BN (P-6m2) (at 1.5 GPa) was studied in GW (G0W0@PBE), where its calculated smallest valence-to-conduction band gap at the same k-point equals 5.995 eV. As measured, BN (hexagonal layered, P63/mmc) has a smallest direct gap of 6.36 eV (film, 300 K, photocurrent excitation spectroscopy). Within HSE06@PBE, α-B6O (ε_biax = -3% in the (0001) plane) is found to have a calculated smallest valence-to-conduction band gap at the same k-point of 2.959 eV. Within GW (G0W0@PBE), NaNCO (R3m) is found to have a calculated smallest valence-to-conduction band gap at the same k-point of 7.904 eV. rutile ZnF2 (P42/mnm) (at 8 GPa) was studied in HSE, where its calculated smallest valence-to-conduction band gap at the same k-point equals 6.149 eV. Measurements on ZnF2 (P42/mnm) at ambient pressure find a band gap of 7.0 eV. GaP (at p = 1 GPa) was studied in GW (G0W0@PBE), where its calculated smallest valence-to-conduction band gap at the same k-point equals 2.902 eV. Experiment gives GaP (F-43m) at ambient pressure a smallest direct gap of 2.78 eV (298 K, at zone centre). Within HSE, half-Heusler TiCoSb (F-43m, No. 216) (ε_biax = +1.2% in the (001) plane) is found to have a calculated smallest valence-to-conduction band gap at the same k-point of 2.474 eV. Within GGA-PBE, trigonal GaAlN2 (P3m1, No. 156) (ε_biax = +2.4% in the (0001) plane) is found to have a calculated smallest valence-to-conduction band gap at the same k-point of 2.575 eV. wurtzite MgTe (P63mc) was studied in HSE, where its calculated smallest valence-to-conduction band gap at the same k-point equals 3.277 eV. As measured, it has a band gap of 3.49 eV (β, wurtzite, direct). Within r2SCANh, GaSb is found to have a calculated smallest valence-to-conduction band gap at the same k-point of 0.995 eV. As measured, it has a band gap of 0.7 eV (sphalerite). Within HSE06@PBE, trigonal GaInBP3 (P3m1, No. 156) is found to have a calculated smallest valence-to-conduction band gap at the same k-point of 0.895 eV. Within GGA-PBEsol, ScInN2 (P4/mmm) (-3% biaxial strain in the (001) plane) is found to have a calculated smallest valence-to-conduction band gap at the same k-point of 0.966 eV. sphalerite (ZnS) was studied in GGA-PBE, where its calculated smallest valence-to-conduction band gap at the same k-point equals 2.243 eV. Experiment gives ZnS (F-43m) a band gap of 3.7 eV (zincblende, 300 K). Mg3Sb2 (P-3m1) (-0.5% uniaxial strain along [11-20]) was studied in HSE06@PBE, where its calculated smallest valence-to-conduction band gap at the same k-point equals 1.764 eV. cubic Li2S (ε_biax = -2.4% in the (111) plane) was studied in GGA-PBEsol, where its calculated smallest valence-to-conduction band gap at the same k-point equals 4.308 eV. Within GGA-PBEsol, trigonal InGaAlN3 (P3m1, No. 156) (ε_biax = -2.4% in the (0001) plane) is found to have a calculated smallest valence-to-conduction band gap at the same k-point of 0.710 eV. rhombohedral MgSiS3 (R-3, No. 148) was studied in PBE0@PBE, where its calculated smallest valence-to-conduction band gap at the same k-point equals 3.522 eV. cubic K3Bi was studied in WC, where its calculated smallest valence-to-conduction band gap at the same k-point equals 0.316 eV. orthorhombic Si2N2O (Cmc2_1, No. 36) (at p = 3 GPa) was studied in PBE0, where its calculated smallest valence-to-conduction band gap at the same k-point equals 7.505 eV. cubic ZnO (F-43m, No. 216) was studied in LDA, where its calculated smallest valence-to-conduction band gap at the same k-point equals 0.597 eV. As measured, it has a band gap of 3.27 eV (zinc blende). zinc-blende GaAs (F-43m) was studied in WC, where its calculated smallest valence-to-conduction band gap at the same k-point equals 0.351 eV. Measurements on it find a band gap of 1.5 eV (0 K). 2H-SnS2 (P-3m1, No. 164) was studied in GW (G0W0@PBEsol), where its calculated smallest valence-to-conduction band gap at the same k-point equals 2.438 eV. In the lab, it shows a smallest direct gap of 2.88 eV (CdI2 type (C6), direct transition, optical absorption). cubic SrF2 (Fm-3m) (at 10 GPa) was studied in GGA-PBEsol, where its calculated smallest valence-to-conduction band gap at the same k-point equals 7.627 eV. Within HSE, K2NiF4-type Sr2TiO4 (ε_biax = -2% in the (001) plane) is found to have a calculated smallest valence-to-conduction band gap at the same k-point of 3.683 eV. elpasolite K2NaInF6 was studied in HSE, where its calculated smallest valence-to-conduction band gap at the same k-point equals 7.674 eV. B3 BeTe (ε_biax = +1.6% in the (001) plane) was studied in HSEsol, where its calculated smallest valence-to-conduction band gap at the same k-point equals 4.354 eV. As measured, unstrained BeTe (F-43m) has a smallest direct gap of 4.2 eV. cubic KBr (Fm-3m, No. 225) (fixed KI cell) was studied in GW (G0W0@PBEsol), where its calculated smallest valence-to-conduction band gap at the same k-point equals 6.725 eV. As measured, unstrained KBr (rock salt, Fm-3m) has a band gap of 7.4 eV (mostly low-temperature values). Within PBE0, wurtzite HgS (P63mc) is found to have a calculated smallest valence-to-conduction band gap at the same k-point of 0.820 eV. Experiment gives HgS (hexagonal, P3121) a band gap of 2.0 eV (300 K). NaInS2 (R-3m) was studied in HSE, where its calculated smallest valence-to-conduction band gap at the same k-point equals 3.078 eV. Within LDA, wurtzite CdS (P6_3mc, No. 186) is found to have a calculated smallest valence-to-conduction band gap at the same k-point of 0.928 eV. Measurements on it find a band gap of 2.42 eV (bulk). tetragonal InGaB2N4 (I-4, No. 82) was studied in GGA-PBE, where its calculated smallest valence-to-conduction band gap at the same k-point equals 2.941 eV. beta-cristobalite SiO2 (I-42d) (at 2 GPa) was studied in PBE+D3, where its calculated smallest valence-to-conduction band gap at the same k-point equals 6.229 eV. When SiO2 (P42/mnm) at ambient pressure is measured, the optical gap is 8.75 eV (single crystal, 290 K, optical absorption threshold). Within LDA, chalcopyrite CuGaSe2 (I-42d) is found to have a calculated smallest valence-to-conduction band gap at the same k-point of 0.156 eV. Experimentally, it has a band gap of 1.73 eV (chalcopyrite, low temperature).